C4H8N2O4 [C2/m]; optPBE-vdW; formation energy -0.59 eV per atom
Au9CuAg2 [C2/m], +1.5% biaxial strain in the (100) plane, other dimensions held; SevenNet-0 (machine-learned potential); energy relative to the unstrained cell 5.864 meV/atom; mean in-plane stress, positive in tension 3.384 GPa
AsS [C2/c], at 4.5 GPa; DFT-LDA; hole mass (harmonic mean over directions) 0.476 m_e
Ru3Ti [Imm2]; DFT-LDA; density of states within about 0.2 eV of the Fermi level 0.979 states/eV per atom; mean Fermi velocity 3.644 10⁵ m/s
Sn3Ge2Si7 [Cm], +2.4% uniaxial strain along [001], other dimensions held; r2SCAN meta-GGA; mean distance to the nearest neighbour 2.449 Å; shortest distance from Sn to its first shell of neighbours 2.560 Å; longest distance from Sn to its first shell of neighbours 2.776 Å
RhHfP [Pnma]; optB86b-vdW (remark: doubtful: it includes the strain energy of another functional's geometry); formation energy -1.25 eV per atom
HgBr2 [Cmc2_1], at 4.5 GPa; r2SCAN meta-GGA; calculated band gap 2.11 eV [experiment: HgBr2 (Cmc21) at ambient pressure: band gap 3.3 eV]
VP [I41md]; SOGGA11; volume 14.1 Å³ per atom [experiment: VP (P63/mmc): volume 13.62 Å³/atom (diffraction)]
Au5Ta [P4/mmm], -0.75% uniaxial strain along [100]; r2SCAN meta-GGA; calculated band gap 0.00 eV
Sc2AsS [R-3m]; HSE06 hybrid DFT; volume 19.0 Å³ per atom
AgCuHgGeSe4 [Ama2], +1.2% uniaxial strain along [100]; r2SCAN meta-GGA; volume 25.2 Å³ per atom
Bi2VZr3Ta3 [P-62m]; SOGGA; volume 20.1 Å³ per atom
Pd3PtFe4 [P4/mmm]; PET-OMat-S (machine-learned potential) (remark: without LO-TO splitting); highest zone-center phonon frequency 243 cm⁻¹
C49 ZrSi2, at 5 GPa; DFT (PBEsol); density of states within about 0.2 eV of the Fermi level 0.206 states/eV per atom
CMn2 [C2/m], spins 90° spiral; r2SCAN meta-GGA; density of states within about 0.4 eV of the Fermi level 0.657 states/eV per atom; largest spin moment on one atom 2.435 μB
CsHgN3O6 [R3], -1.5% biaxial strain in the (0001) plane; PBEsol+D3(BJ) (remark: doubtful); hole mass (harmonic mean over directions) 1.254 m_e
InCuSe2 [C2/m], P2/m order with 50% unlike pairs; DFT (PBEsol); density of states within about 0.4 eV of the Fermi level 0.439 states/eV per atom; energy relative to the R-3m order 0.000 meV/atom
Sn3S2Se4 [P3m1]; DFT-LDA; mean electron effective mass 0.33 electron masses
Mg3Cd3S2Se4 [P3m1]; HSE06 hybrid DFT; mean electron effective mass 0.19 electron masses
Ru3CuCo3 [R3m]; r2SCAN meta-GGA (remark: doubtful); volume 12.5 Å³ per atom
BaSrCa2Zn2N4 [Amm2]; DFT (PBEsol) (remark: doubtful); mean electron effective mass 0.36 electron masses
In4AgCu3Hf4Mg4 [P-43m]; PET-MAD-S 1.6 (machine-learned potential); formation energy -0.07 eV per atom
C6H6N2O2Te [P-1]; rVV10; calculated smallest direct gap 2.082 eV
AlSe2 [P1]; DD-r²SCANH; calculated band gap 2.24 eV
W2Ru5 [R-3m]; rev-vdW-DF2; calculated band gap 0.00 eV
NbLiS2 [P-6m2]; MVS; hole mass (harmonic mean over directions) 0.635 m_e
CaGeS2 [Fd-3m]; vdW-DF3-opt2; bulk modulus 64 GPa
HgP2 [R3m]; optPBE-vdW (remark: without LO-TO splitting); highest zone-center phonon frequency 509 cm⁻¹
CsHTe [P21/m], at 0.5 GPa; DFT (PBEsol); lattice constant a 5.011 Å; lattice constant b 5.822 Å; lattice constant c 7.730 Å; density 4.331 g/cm³; mean distance to the nearest neighbour 2.181 Å; shortest distance from H to its first shell of neighbours 1.686 Å
UCaBa2O6 [Fm-3m]; DFT (PBEsol); hole mass (harmonic mean over directions) 1.776 m_e; shear modulus (Hill average) 52.04 GPa; Young's modulus (Hill average) 134.1 GPa; elastic constant C11 191.3 GPa; elastic constant C12 62.93 GPa
Ni2Pd2GeSi [P4mm]; r2SCAN meta-GGA; lattice constant a 3.569 Å; lattice constant c 6.145 Å; density 9.140 g/cm³; mean distance to the nearest neighbour 2.344 Å
ScAgSe2 [P3m1]; DFT (PBEsol); elastic Debye temperature 209.1 K